Simulation summary

We ran r2SCAN on substitutional Ta on the Ga site (TaGa) in wurtzite GaP [P6_3mc, #186] (1 in 18) and found that its net spin magnetic moment per cell is 1.999 μB and its highest spin moment of any atom is 1.084 μB.

When substitutional Ga on the Zn site (GaZn) (next to 6 Pd and 8 Zn) in Pd2Zn3 intermetallic [R-3m, #166] (1 in 21) is calculated with r2SCAN+SOC, the energy of substitution is -0.22 eV.

When Ag2HgSnS3Te [Cm, #8] is calculated with PBEsol, the formation energy per atom is -0.20 eV per atom.

We ran LDA on substitutional Cd on the Sn site (CdSn) in α-SnO (1 in 16) and found that its density of electronic states g(E) within roughly 0.4 eV on either side of the Fermi level is 0.063 states/eV per atom.

We ran r2SCAN on Al substituting for B in GdRu3B2 [P6/mmm] (1 in 12) and found that its energy of substitution is 1.03 eV.

We ran HSEsol on TiMo [Pmmn] and found that its calculated energy gap is 0.00 eV.

We ran PET-OMat-S (machine-learned potential) on TiNbCu [P4/nmm] and found that its bulk modulus is 135 GPa.

When a (100) slab of scandium indium aluminum nitride ScIn2AlN4 [I-4, #82] (9.6 Å film) is calculated with PBEsol, the ionization potential is 5.33 eV.

We ran r2SCAN+D3(BJ) on Pt3TaTeSe7 [Pm] and found that its density of electronic states g(E) within roughly 0.4 eV on either side of the Fermi level is 0.354 states/eV per atom.

We ran r2SCAN+SOC on a (001) slab of YIr4Ga6 intermetallic [I-42m, #121] (13.8 Å film) (remark: doubtful: it includes the strain energy of another functional's geometry) and found that its surface energy per unit area is 1.77 J m-2.

When the (11-20) surface of GdGa2 [P6/mmm] (8.4 Å film) is calculated with HSE12s, the magnetic moment per atom is 2.53 μ_B/atom.

We ran rev-vdW-DF2 on a (110) slab of TiNb3 intermetallic [Fm-3m, #225] (18.4 Å film) (remark: doubtful: it includes the strain energy of another functional's geometry) and found that its surface energy per unit area is 2.21 J m-2.

When the cesium aluminum hydride CsAlH2 [Cmcm, #63] is calculated with MACE-MPA-0 (machine-learned potential), the atomic volume is 24.1 Å^3/atom.

When a (110) slab of chromium tantalum carbide CrTaC2 [P4/mmm, #123] (8.6 Å film) is calculated with PBEsol, the average distance from each atom to its closest neighbor is 2.046 angstrom, the slab thickness d between the centres of the outermost atoms is 6.539 angstrom and the shortest interatomic distance d_min is 1.916 angstrom.

When a (110) slab of vanadium hafnium tantalum carbide VHfTaC3 [I4mm, #107] (6.6 Å film) is calculated with r2SCAN, the surface energy per unit area is 1.40 J m-2.

When a neutral Hf interstitial (Hf(i)) in hafnium arsenide HfAs [R3m, #160] (28-atom cell) is calculated with HSE06, the density of electronic states g(E) within roughly 0.4 eV on either side of the Fermi level is 0.333 states/eV per atom.

We ran r2SCAN on a neutral missing Se atom (VSe) (next to 4 Sc) in magnesium yttrium scandium selenide MgYSc4Se8 [R3m, #160] (28-atom cell) and found that its density of electronic states g(E) within roughly 0.4 eV on either side of the Fermi level is 0.596 states/eV per atom.

We ran BEEF-vdW on a (10-10) slab of Hf5In intermetallic [P-62m, #189] (9.4 Å film) and found that its density of electronic states g(E) within roughly 0.2 eV on either side of the Fermi level is 1.252 states/eV per atom.

We ran PBEsol on spinel HgCr2O4 and found that its density of electronic states g(E) within roughly 0.4 eV on either side of the Fermi level is 0.390 states/eV per atom, its spin polarisation of the electronic states near the Fermi level is 97.11 % and its highest spin moment of any atom is 2.835 μB. As measured, it has an ordered moment of 1.74 μB (for Cr, assuming a single magnetic phase, at a low temperature, by neutron diffraction, on a polycrystal).

When a neutral missing Al atom (VAl) (site 2 of 2) in scandium aluminum nitride ScAl5N6 [P31m, #157] (36-atom cell, from the pure elements) is calculated with MACE-MPA-0+D3(BJ) (machine-learned potential), the formation energy E_f is 7.86 eV.

We ran r2SCAN on Au substituting for Mg in MgZnSi2P4 [I-4] (1 in 5) and found that its a-axis length is 5.526 angstrom, its c-axis length is 10.37 angstrom, its mean distance between the dopant and its 4 nearest neighbours is 2.425 angstrom and its volume change per atom is -0.632 %.

When substitutional Zn on the Fe site (ZnFe) in FeNiGa2 intermetallic [P4/mmm, #123] (1 in 8) is calculated with PBEsol+DMFT, the largest long-lived d-shell local moment in the paramagnetic state is 0.861 μB and the maximum instantaneous local moment of a d shell is 1.908 μB.

When CrPt3 intermetallic [P6_3/mmc, #194] is calculated with r2SCAN, the transverse sound velocity v_t of the polycrystalline aggregate is 1.998 km s⁻¹ and the Debye characteristic temperature from elastic data is 271.9 K.

When the magnesium scandium carbide Mg2Sc6C [Fm-3m, #225] is calculated with HSEsol, the density of electronic states g(E) within roughly 0.4 eV on either side of the Fermi level is 0.686 states/eV per atom.

When a neutral missing Nb atom (VNb) (site 4 of 4) in tantalum niobium nitride TaNb7N5 [Amm2, #38] (26-atom cell) is calculated with r2SCAN+SOC, the density of electronic states g(E) within roughly 0.4 eV on either side of the Fermi level is 0.436 states/eV per atom.

When Y3Ru2Zn intermetallic [P4/mmm, #123] is calculated with r2SCAN, the calculated energy gap is 0.00 eV.

We ran r2SCAN on substitutional S on the N site (SN) (5-fold site) in barium calcium cobalt nitride BaCaCoN2 [C2/m, #12] (8.33% S) and found that its density of electronic states g(E) within roughly 0.4 eV on either side of the Fermi level is 0.416 states/eV per atom, its spin polarisation of the electronic states near the Fermi level is -36.84 %, its net spin magnetic moment per cell is 10.32 μB and its highest spin moment of any atom is 1.347 μB.

We ran MACE-MPA-0 (machine-learned potential) on Zr6SnBi2 intermetallic [P-62m, #189] and found that its atomic volume is 23.4 Å^3/atom.

When the neutral B interstitial (B(i)) in zirconium niobium carbide Zr5NbC6 [C2/m, #12] (36-atom cell) is calculated with r2SCAN+rVV10, the density of electronic states g(E) within roughly 0.4 eV on either side of the Fermi level is 0.209 states/eV per atom.

When the (110) surface of MgV2Rh3 [P4/mmm] (8.0 Å film) is calculated with HSE12 (remark: doubtful), the density of electronic states g(E) within roughly 0.2 eV on either side of the Fermi level is 0.417 states/eV per atom.

When a neutral Zr vacancy in Zr2TiGe2 [P4/mbm] (30-atom cell) is calculated with HSE06, the density of electronic states g(E) within roughly 0.4 eV on either side of the Fermi level is 0.630 states/eV per atom.

When substitutional Ti on the Nb site (TiNb) in cesium silver niobium selenide Cs2AgNbSe4 [Fddd, #70] (1 in 4) is calculated with PBEsol (remark: doubtful), the net spin magnetic moment per cell is 0.903 μB.